{"compound": "InAuPdSb", "space_group": "P3m1", "method": "PBEsol", "ρ [g/cm3]": 10.70, "⟨dNN⟩ [Å]": 2.744, "a-axis length [Å]": 4.168, "c-axis lattice parameter [Å]": 5.572, "mean bond length between the Pd site and its 8 nearest neighbours [Å]": 2.748}
{"compound": "InSc2N3", "space_group": "I4/mmm", "method": "PBEsol", "ρ [g/cm3]": 5.871, "⟨dNN⟩ [Å]": 2.213, "a-axis length [Å]": 3.196, "c-axis lattice parameter [Å]": 13.67, "mean bond length between the In site and its 6 nearest neighbours [Å]": 2.289}
{"compound": "β-LiPb", "space_group": "Pm-3m", "method": "PBEsol", "ρ [g/cm3]": 8.210, "⟨dNN⟩ [Å]": 3.041, "a-axis length [Å]": 3.512, "mean bond length between the Pb site and its 8 nearest neighbours [Å]": 3.041, "observed": "a = 3.52 Å (CsCl type)"}
{"compound": "wurtzite MgSe", "space_group": "P63mc", "method": "PBEsol", "ρ [g/cm3]": 3.278, "⟨dNN⟩ [Å]": 2.569, "a-axis length [Å]": 4.221, "c-axis lattice parameter [Å]": 6.783, "mean bond length between the Se site and its 4 nearest neighbours [Å]": 2.571, "observed": "a = 4.145, c = 6.723 Å (hexagonal); MgSe (rock salt, Fm-3m): density = 4.2 g/cm³"}
{"compound": "rock-salt HfN", "space_group": "Fm-3m", "system": "+1% biaxial strain in the (001) plane", "method": "PBEsol", "ρ [g/cm3]": 13.79, "⟨dNN⟩ [Å]": 2.242, "shortest N–neighbor distance in the first coordination shell [Å]": 2.242, "longest N–neighbour distance in the first coordination sphere [Å]": 2.273, "out-of-plane strain ε⊥ for the (001) orientation [%]": -0.377, "observed": "unstrained HfN (Fm-3m): density = 14 g/cm³ (theoretical density)"}
{"compound": "V2TiCN2", "space_group": "P-6m2", "method": "PBEsol", "ρ [g/cm3]": 5.866, "⟨dNN⟩ [Å]": 2.080, "a-axis length [Å]": 2.795, "c-axis lattice parameter [Å]": 7.941, "mean bond length between the V site and its 6 nearest neighbours [Å]": 2.076}
{"compound": "WSiC2", "space_group": "P-4m2", "method": "r2SCAN", "ρ [g/cm3]": 8.309, "⟨dNN⟩ [Å]": 1.944, "a-axis length [Å]": 3.147, "c-axis lattice parameter [Å]": 4.762, "mean bond length between the W site and its 4 nearest neighbours [Å]": 2.037}
{"compound": "CsCl-type AgLa", "space_group": "Pm-3m", "method": "r2SCAN", "ρ [g/cm3]": 7.375, "⟨dNN⟩ [Å]": 3.305, "a-axis length [Å]": 3.816, "mean bond length between the Ag site and its 8 nearest neighbours [Å]": 3.305, "observed": "a = 3.814 Å (CsCl type, polycrystal, 298 K, X-ray diffraction)"}
{"compound": "GaBaGeH", "space_group": "P3m1", "method": "r2SCAN", "ρ [g/cm3]": 5.479, "a-axis length [Å]": 4.327, "c-axis lattice parameter [Å]": 5.248, "mean bond length between the Ba site and its 3 nearest neighbours [Å]": 2.581, "observed": "a = 4.334, c = 5.189 Å (diffraction)"}
{"compound": "LiF (lithium fluoride)", "space_group": "Fm-3m", "method": "PBEsol", "ρ [g/cm3]": 2.679, "⟨dNN⟩ [Å]": 2.003, "a-axis length [Å]": 4.006, "mean bond length between the F site and its 6 nearest neighbours [Å]": 2.003, "observed": "density = 2.64 g/cm³ (NaCl type), a = 4.017 Å (NaCl type)"}
{"compound": "delta-titanium(II) hydride", "method": "PBEsol", "ρ [g/cm3]": 3.953, "⟨dNN⟩ [Å]": 1.895, "a-axis length [Å]": 4.376, "mean bond length between the Ti site and its 8 nearest neighbours [Å]": 1.895, "observed": "density = 3.75 g/cm³ (fcc), a = 4.46 Å (γ, face-centred cubic)"}
{"compound": "rock-salt NbC", "space_group": "Fm-3m", "system": "+3% biaxial strain in the (001) plane", "method": "PBEsol", "ρ [g/cm3]": 7.527, "⟨dNN⟩ [Å]": 2.204, "shortest Nb–neighbor distance in the first coordination shell [Å]": 2.204, "longest Nb–neighbour distance in the first coordination sphere [Å]": 2.292, "out-of-plane strain ε⊥ for the (001) orientation [%]": -0.947, "observed": "unstrained NbC (B1 (rock salt), Fm-3m): density = 7.78 g/cm³"}
{"compound": "CaCl2 (calcium dichloride)", "space_group": "Fm-3m", "method": "PBEsol", "ρ [g/cm3]": 2.538, "⟨dNN⟩ [Å]": 2.868, "a-axis length [Å]": 6.623, "mean bond length between the Ca site and its 8 nearest neighbours [Å]": 2.868, "observed": "CaCl2 (Pnnm): density = 2.2 g/cm³ (given as relative density)"}
{"compound": "ZnNaP", "space_group": "F-43m", "method": "PBEsol", "ρ [g/cm3]": 3.573, "⟨dNN⟩ [Å]": 2.621, "a-axis length [Å]": 6.054, "mean bond length between the Na site and its 4 nearest neighbours [Å]": 2.621}
{"compound": "Cu2CaSi2", "space_group": "I4/mmm", "method": "PBEsol", "ρ [g/cm3]": 4.696, "⟨dNN⟩ [Å]": 2.510, "a-axis length [Å]": 4.012, "c-axis lattice parameter [Å]": 9.812, "mean bond length between the Cu site and its 4 nearest neighbours [Å]": 2.375, "observed": "a = 4.04, c = 10 Å"}
{"compound": "InBP2", "space_group": "P3m1", "method": "PBEsol", "ρ [g/cm3]": 4.396, "⟨dNN⟩ [Å]": 2.123, "a-axis length [Å]": 3.601, "c-axis lattice parameter [Å]": 6.309, "mean bond length between the In site and its 4 nearest neighbours [Å]": 2.451}